First-principles data

Crystal  Space group  System  Theory  Remark  Highest Γ-point phonon frequency [cm-1]  experimental value
SrFe$_{2}$ZrO$_{6}$  Imm2, No. 44  -  MACE-MPA-0 (machine-learned potential)  without LO-TO splitting  583  -
antifluorite magnesium germanide  Fm$\bar{3}$m, No. 225  -  PET-OMAD-S (machine-learned potential)  without LO-TO splitting  249  -
AlB$_{2}$N$_{3}$  P6$_{3}$mc, No. 186  +0.5% biaxial strain in the (0001) plane  LDA  without LO-TO splitting  1251  -
AuGaSeTe  P4mm, No. 99  -  PET-OMat-S (machine-learned potential)  without LO-TO splitting  147  -
MgGeN2  P3m1  -  PET-OMAD-S (machine-learned potential)  without LO-TO splitting  815  -
TaV$_{3}$C$_{4}$  Pm$\bar{3}$m, No. 221  -  MACE-MPA-0 (machine-learned potential)  without LO-TO splitting  636  -
B$_{4}$N$_{3}$P  Pmm2, No. 25  -  GFN1-xTB (tight binding)  without LO-TO splitting  1033  -
boron nitride (BN)  Fmm2, No. 42  -3% uniaxial strain along [010], other dimensions held  r2SCAN+rVV10  without LO-TO splitting  1364  unstrained BN (hexagonal layered (h-BN), P63/mmc): highest zone-centre phonon = 1365 cm⁻¹ (powder, Raman spectroscopy)
LaNaTi2O6  P4/mmm  -  PBE  without LO-TO splitting  749  -
w-boron arsenide  -  -2.4% biaxial strain in the (0001) plane  PBEsol  without LO-TO splitting  729  unstrained BAs (zinc blende, F-43m): highest zone-centre phonon = 698 cm⁻¹ (single crystal, 294 K, Raman spectroscopy)
PbGeSiN$_{4}$  Pm, No. 6  -  PET-OMAD-S+D3(BJ) (machine-learned potential)  without LO-TO splitting  914  -
MnPd  Pm$\bar{3}$m, No. 221  -  PET-OMat-S (machine-learned potential)  not the ground state; without LO-TO splitting  194  -
hexagonal GST-147  -  +2.4% biaxial strain in the (0001) plane  rVV10  without LO-TO splitting  150  -
Li3PO4  Pmn21  on the lattice of Li3VO4  PBEsol  without LO-TO splitting  999  unstrained Li3PO4 (Pmn21): highest zone-centre phonon = 1093 cm⁻¹ (powder, infrared absorption)
Rb$_{4}$GaNbF$_{12}$  P$\bar{3}$m1, No. 164  -  PBEsol  without LO-TO splitting  656  -
MgInCH  P4/mmm, No. 123  -  PBE  without LO-TO splitting  871  -
4H-silicon carbide  P6$_{3}$mc, No. 186  -2.4% uniaxial strain along [0001], other dimensions held  PBEsol  without LO-TO splitting  943  unstrained SiC (3-layer polytype, F-43m): highest zone-centre phonon = 795 cm⁻¹ (Raman)
CdMgTe$_{2}$  P3m1, No. 156  -  PBEsol  without LO-TO splitting  245  -
InCuO  Aem2  -  MACE-MPA-0 (machine-learned potential)  without LO-TO splitting  604  -
Zn$_{2}$SSe  P3m1, No. 156  +1% biaxial strain in the (0001) plane  r²SCAN  without LO-TO splitting  299  -
SnSe  -  sheet  PET-OMAD-S (machine-learned potential)  without LO-TO splitting  182  -
wurtzite indium(III) antimonide  P6$_{3}$mc, No. 186  -  PET-OMat-S (machine-learned potential)  without LO-TO splitting  163  InSb (zincblende, F-43m): highest zone-centre phonon = 179.6 cm⁻¹ (300 K, polarized micro-Raman)
In$_{2}$Al$_{3}$BN$_{6}$  Cm, No. 8  -  SevenNet-0 (machine-learned potential)  without LO-TO splitting  854  -
InAlSb$_{2}$  P$\bar{4}$m2, No. 115  +0.8% uniaxial strain along [001]  PBE+D4  without LO-TO splitting  312  -